DFT results

| compound | space group | system | theory | remark | result | experiment |
|---|---|---|---|---|---|---|
| B2NP | P3m1 | - | DFT (PBEsol) | - | calculated energy band gap 0.30 eV | - |
| RuIr3O8 | R-3 | -2.4% biaxial strain in the (0001) plane | SCAN | doubtful | N(E) within ~0.4 eV of E$_F$ 0.568 states/eV per atom | - |
| rhombohedral InGaTe$_3$ | R32 | - | DFT (PBE) | - | density 6.083 g/cc; mean nearest-neighbour distance 2.871 Å; lattice constant a 7.357 Å; lattice constant c 19.82 Å; avg. NN distance at the Te site (4 neighbors) 2.944 Å | - |
| InGaPAs | R3m | -0.75% uniaxial strain along [0001] | DFT (PBEsol) | - | lattice constant a 4.077 Å; lattice constant c 19.97 Å; density 5.035 g/cc; mean nearest-neighbour distance 2.462 Å; shortest Ga–X distance (X in the first shell) 2.432 Å; longest center-to-vertex distance in the Ga coordination polyhedron 2.450 Å | - |
| monoclinic Zn$_3$S$_2$Se | Cc | -2.4% uniaxial strain parallel to [100] | Stillinger-Weber (force field) | - | E(ε) − E(0) 3.656 meV atom⁻¹; uniaxial stress (+ tensile, − compressive) -2.281 GPa | - |
| tetragonal Ti$_2$CO$_2$ | I$\bar{4}$m2 | +1% uniaxial strain parallel to [100] | HSE06 hybrid DFT | - | calculated energy band gap 1.85 eV | - |
| trigonal Ge$_7$C | P3m1 | ε$_{biax}$ = -0.8% in the (0001) plane | revTPSS | doubtful: the k-mesh, or the interpolation on it, may be too coarse | N(E) within ~0.2 eV of E$_F$ 0.097 states/eV per atom | - |
| hexagonal CaCdLi$_{10}$ | P6/mmm | - | PET-OMAD-S (machine-learned potential) | - | lowest zone-center optical phonon frequency (negative if imaginary) -250.8 1/cm | - |
| orthorhombic ZrNb$_2$TaSi$_8$ | C222 | - | r2SCAN meta-GGA | - | calculated energy band gap 0.00 eV | - |
| tausonite (STO) | - | - | B3LYP | - | calculated energy band gap 3.58 eV | band gap = 3.2 eV (cubic perovskite) |
| tetragonal ordered MgSn$_{0.5}$Si$_{0.5}$N$_2$ | I$\bar{4}$ | -0.8% uniaxial strain parallel to [001] | DFT-LDA | - | conduction-band effective mass 0.26 m0 | - |
| orthorhombic LiAlTaP$_3$ | Ama2 | applied [001]–[010] shear of +4.5% | DFT (PBEsol) | - | mean nearest-neighbour distance 2.386 Å; shortest Li–X distance (X in the first shell) 2.492 Å; longest center-to-vertex distance in the Li coordination polyhedron 2.593 Å | - |
| TiTaCN | P4/mmm | - | PET-MAD-S 1.6 (machine-learned potential) | - | Voigt–Reuss–Hill shear modulus 172.0 GPa; E$_{VRH}$ 423.3 GPa; elastic stiffness coefficient c$_{11}$ 464.0 GPa; elastic stiffness coefficient c$_{12}$ 205.7 GPa; elastic stiffness coefficient c$_{13}$ 101.9 GPa; elastic stiffness coefficient c$_{33}$ 610.3 GPa | - |
| tetragonal zirconium dioxide | - | ε$_{biax}$ = -1.5% in the (100) plane | HSE06@PBE | - | calculated minimum direct energy gap 6.085 eV | ZrO2 (tetragonal, P42/nmc): smallest direct gap = 5.87 eV (film, nanostructure, 5 nm layers in Al2O3 nanolaminate, Al2O3 absorption subtracted, optical transmission and reflection) |
| wurtzite aluminum antimonide | P6$_3$mc | - | DFT (PBE) | - | calculated energy band gap 0.96 eV | AlSb (sphalerite, F-43m): band gap = 1.6 eV (298 K) |
| tetragonal FePd$_6$Au | P4/mmm | - | DFT (PBE) | - | N(E) within ~0.2 eV of E$_F$ 0.978 states/eV per atom; near-E$_F$ spin polarization -33.50 %; largest local spin magnetic moment μ$_{spin}$ 3.295 μB | - |
| trigonal H$_2$CdO$_2$ | P$\bar{3}$m1 | - | GW (G0W0 from PBE) | - | calculated energy band gap 3.27 eV | H2CdO2 (P-3m1): band gap = 4.45 eV (nanostructure, 40 nm, optical absorption) |
| orthorhombic TaNbO$_5$ | Pmn2$_1$ | ε$_{biax}$ = -3% in the (001) plane | SevenNet-0 (machine-learned potential) | - | E(ε) − E(0) 22.06 meV atom⁻¹; average in-plane stress (tensile positive) -8.198 GPa | - |
| HfSSe | P3m1 | -4.5% uniaxial strain along [0001] | PBE+D3(BJ) | - | calculated minimum direct energy gap 1.347 eV | - |
| PbSn$_3$O$_4$ | - | two-dimensional crystal | HSE06@PBE | - | calculated minimum direct energy gap 3.743 eV | - |
| CuAu-ordered In$_{0.5}$Ga$_{0.5}$P | P$\bar{4}$m2 | +1.5% uniaxial strain parallel to [110] | PET-OMat-S (machine-learned potential) | - | E(ε) − E(0) 1.173 meV atom⁻¹; uniaxial stress (+ tensile, − compressive) 1.059 GPa | - |
| orthorhombic BaPbHfZrO$_6$ | Pmmm | -1% uniaxial strain parallel to [010] | revPBE | - | calculated minimum direct energy gap 3.618 eV | - |
| rhombohedral MgScAlO$_4$ | R3m | - | rigid-ion Morse (force field) | - | cell volume per atom 10.8 Å³ per atom | - |
| β-nickel monoaluminide | - | -2% uniaxial strain parallel to [111] | DFT (PBEsol) | - | N(E) within ~0.2 eV of E$_F$ 0.401 states/eV per atom; avg. Fermi velocity v$_F$ 7.495 10⁵ m/s; E(ε) − E(0) 4.893 meV atom⁻¹; uniaxial stress (+ tensile, − compressive) -6.783 GPa | - |